Calculated properties

Mg₃O₇Ti₂ (Cmc2₁), +2.4% biaxial strain in the (001) plane, other dimensions held by rigid-ion Morse (force field) → energy relative to the unstrained structure 13.43 meV per atom, average in-plane stress (tensile positive) 8.264 GPa
MgSc2S4 (Fd-3m), +3% biaxial strain in the (001) plane by PET-OMat-S (machine-learned potential) → atomic volume 22.3 Å³/atom [lab value: unstrained MgSc2S4 (Fd-3m): volume 21.43 Å³/atom (diffraction)]
rocksalt magnesium monosulfide, -1.5% uniaxial strain along [001] by GW (G0W0@PBE) → computed direct gap E_g,dir 5.301 eV
GeMg₂O₆Sn (R3) by DFT (LDA) → formation energy from the elements -2.47 eV/atom
BaSrTi₂O₆ (BST 50/50) (P4/mmm) by DFT-PBE → computed E_gap 1.84 eV [lab value: Ba0.5Sr0.5TiO3 (alloy, Pm-3m): optical gap 3.2 eV (film, spin-coated at 8000 rpm on Si(100), annealed 850 C, reflectance Tauc plot)]
TaTe₂ (tantalum(IV) telluride) (P6₃/mmc) by r2SCAN+rVV10 → lowest zone-center optical phonon frequency (negative if imaginary) 20.85 cm⁻¹
NaBiTi2O6 (R3), +1.6% uniaxial strain along [0001] by DFT-PBEsol (remark: without LO-TO splitting) → highest-frequency Γ mode without LO–TO splitting 796 cm⁻¹
LaFeNi4 (P-6m2), +1.5% biaxial strain in the (0001) plane by DFT-PBEsol → near-Fermi-level density of states (DOS, window half-width ≈ 0.2 eV) 1.010 states/eV per atom, spin polarization P close to the Fermi level -53.83 %, maximum local spin moment 2.563 μ_B, energy relative to the unstrained structure 3.726 meV per atom, average in-plane stress (tensile positive) 3.163 GPa [lab value: unstrained LaFeNi4 (alloy, P6/mmm): ordered moment 2.11 μB (for Fe, 20 K, neutron powder diffraction)]
InN₂Sc (R3̄m), +4.5% uniaxial strain along [1-100], other dimensions held by DFT-r2SCAN (remark: doubtful: it includes the strain energy of another functional's geometry) → energy relative to the unstrained structure 42.55 meV per atom
LiBiSn2O6 (R3) by AM05 → hole effective mass (harmonic mean over directions) 1.686 m_e
CoFe₂V (P4/mmm), +1.5% uniaxial strain along [100], other dimensions held by DFT (LDA) (remark: doubtful) → near-Fermi-level density of states (DOS, window half-width ≈ 0.2 eV) 1.078 states/eV per atom, average band velocity magnitude at E_F 2.021 10⁵ m/s, spin polarization P close to the Fermi level -65.99 %, maximum local spin moment 1.707 μ_B
LiBiTi2O6 (R3), +1% biaxial strain in the (0001) plane by DFT-r2SCAN (remark: doubtful) → effective mass of electrons 1.69 m_e